DFT results

Crystal, Symmetry, Case, Method, Remark, Mean atomic volume [Å3/atom], experimental value
Cs2RbAsBr6, Fm-3m, +1% biaxial strain in the (001) plane, r²SCAN, -, 40.9, -
CoCu2Al3, Fmm2, at 10 GPa, GGA-PBE, -, 12.8, -
BaCaTi2O6, "Amm2, no. 38", under biaxial strain of -1.5% in the (001) plane, r²SCAN, -, 12.0, -
CdZnSe2, P63mc, -, GGA-PBEsol, -, 25.2, -
CrFe3O6, "R3, no. 146", under biaxial strain of -2% in the (0001) plane, GGA-PBE, -, 9.8, -
MnFeNi2, C2/m, -1% uniaxial strain along [100], GGA-PBE, not the ground state, 11.2, -
In2AsSb, P4mm, started as Pmm2, r²SCAN, -, 26.6, -
WMnO4, "Cmmm, no. 65", -, SevenNet-0 (machine-learned potential), -, 12.3, WMnO4 (P2/c): volume 11.53 Å³/atom (diffraction)
ordered Ge2.5Si0.5N4, "Pm, no. 6", [010] axis strained uniaxially by +1%, MACE-MPA-0 (machine-learned potential), -, 12.4, -
Fe2TiO4, I41/amd, -, PBE+U, -, 11.5, Fe2TiO4 (Fd-3m): volume 11.14 Å³/atom (diffraction)
PbB2VO6, R-3, -, MACE-MPA-0 (machine-learned potential), -, 11.6, -
In3P2Sb, "P3m1, no. 156", -, r²SCAN, -, 28.7, -
FeCoNiSi6, "Imm2, no. 44", -, GGA-PBEsol, -, 12.6, -
SbNbO4, Cmmm, -, GGA-PBEsol, -, 13.3, SbNbO4 (Pna21): volume 13.47 Å³/atom (diffraction)
B2 HfCo, Pm-3m, -, GGA-PBEsol, not the ground state, 15.1, volume 15.84 Å³/atom (diffraction)
rock-salt NaBr, Fm-3m, -, DFT-LDA, -, 24.4, volume 26.64 Å³/atom (diffraction)
Lu6Co2Al, Immm, -, GGA-PBE, -, 22.6, -
MoSeS, P-6m2, -, PBE+D3(BJ), -, 18.4, -
AuSbS2, "P3m1, no. 156", -, GGA-PBE, -, 26.9, -
alpha-Si3N4, -, under biaxial strain of -0.75% in the (0001) plane, GGA-PBE, -, 10.6, unstrained Si3N4 (P31c): volume 10.49 Å³/atom (diffraction)
fcc Pb, -, -, r2SCAN+rVV10, -, 30.6, volume 30.33 Å³/atom (diffraction)
zinc-blende BeSe, -, -, r2SCAN+D4, -, 17.1, -
NiSnSe, "P213, no. 198", -, GGA-PBE, -, 19.0, -
CsSrBr3, P1, at 1 GPa, GGA-PBE, -, 41.5, -